DFT results

compound, space group, case, observed, functional, remark, result
monoclinic GaIn3Sc3N7, Cm, "neutral vacant indium site (Va_In) (site 1 of 3), 42-atom cell", -, PBEsol, "doubtful: the moment doesn't fit the electron count, so bands are partly filled on this k-mesh", total magnetization of the cell 1.985 μB; highest spin moment of any atom 0.231 μB
Bi, -, "thin film exposing the (11-20) face, about 9 Å thick, with Sn for the outermost Bi", -, PBEsol, -, "near-Fermi-level density of states (DOS, window half-width ≈ 0.2 eV) 0.539 states/eV per atom"
TaN, -, "(11-20) film, about 10 Å thick, with V for the outermost Ta", -, PBE, -, work function φ 4.05 eV
hexagonal MoTaC2, P-6m2, "neutral vacant molybdenum site (Va_Mo), 36-atom cell, from the pure elements", -, PET-OMAD-S (machine-learned potential), -, formation energy E_f 6.38 eV
WC, P63mc, "(11-20) surface, 9.4 Å film", -, PBE, -, "near-Fermi-level density of states (DOS, window half-width ≈ 0.2 eV) 0.497 states/eV per atom"
orthorhombic Mo2C, Pbcn, -, -, PBE, -, volume 12.5 Å³ per atom
Ge2TeSe, -, freestanding sheet, -, HSE06, doubtful: it includes the strain energy of another functional's geometry, mixing enthalpy ΔH_mix with respect to GeSe and GeTe in the same 2D structure 4.330 meV/atom
beta-Si3N4, -, -, "volume 10.39 Å³/atom (200 K, diffraction)", LDA, -, volume 10.3 Å³ per atom
WMoS4, P-3m1, "neutral S vacancy (site 3 of 4), 36-atom cell, from the pure elements", -, rVV10, -, formation energy E_f 3.01 eV
trigonal HfSSe, P3m1, "freestanding sheet, 2 layers", -, PBE+rVV10L, -, IP 5.72 eV
tetragonal Cu2GeSe4(101) surface, I-42m, 14.3 Å film, -, LDA, -, work function φ 5.61 eV
WMoTe4, -, sheet, -, r2SCAN, -, IP 4.92 eV
theta-CuAl2, I4/mcm, -, -, PBE+D3, -, "near-Fermi-level density of states (DOS, window half-width ≈ 0.4 eV) 0.349 states/eV per atom"
Ruddlesden-Popper SnBa2O4(001) surface, -, 6.6 Å film, -, HSE06@PBE, -, IP 4.89 eV
cubic PtRbCsI6, F-43m, -, -, PBEsol, -, bulk elastic modulus 12 GPa
hexagonal Hf3As2S3, P-62m, "neutral antisite arsenic on the sulfur sublattice (As_S), 24-atom cell", -, PBEsol, -, "near-Fermi-level density of states (DOS, window half-width ≈ 0.4 eV) 0.240 states/eV per atom"
FeCo5, P-6m2, "(11-20) surface, 4.9 Å film", -, r2SCAN, doubtful, "near-Fermi-level density of states (DOS, window half-width ≈ 0.2 eV) 0.894 states/eV per atom; near-E_F spin polarization -60.41 %"
orthorhombic Fe2KS3, Cmcm, -, -, r2SCAN, doubtful, "near-Fermi-level density of states (DOS, window half-width ≈ 0.4 eV) 0.580 states/eV per atom"
YScAl4N6, Cm, "neutral Al vacancy (site 2 of 2), 36-atom cell", -, PBEsol, -, total magnetization of the cell 3 μB; highest spin moment of any atom 0.456 μB
monoclinic Bi4S3Se3, C2/m, -, -, HSE06@PBE, -, calculated smallest valence-to-conduction band gap at the same k-point 0.613 eV
triclinic Al6GaYIn4N12, P1, -, -, PBE+rVV10L, -, calculated E_gap 1.60 eV
monoclinic NbTa5N3, Cm, "neutral antisite niobium on the tantalum sublattice (Nb_Ta) (site 3 of 3), 27-atom cell", -, r2SCAN, -, "near-Fermi-level density of states (DOS, window half-width ≈ 0.4 eV) 0.348 states/eV per atom"
SrPtIn2, Cmcm, "(001) surface, 12.0 Å film", -, PBEsol, doubtful, "near-Fermi-level density of states (DOS, window half-width ≈ 0.2 eV) 0.555 states/eV per atom"
monoclinic ZrHf2S3Se3, Cm, -, -, PBE+D3(BJ), -, orientationally averaged effective hole mass (harmonic average) 0.267 m0; Hill shear modulus 26.88 GPa; Young's modulus (Voigt–Reuss–Hill average) 65.00 GPa; Poisson's ratio (Hill) 0.209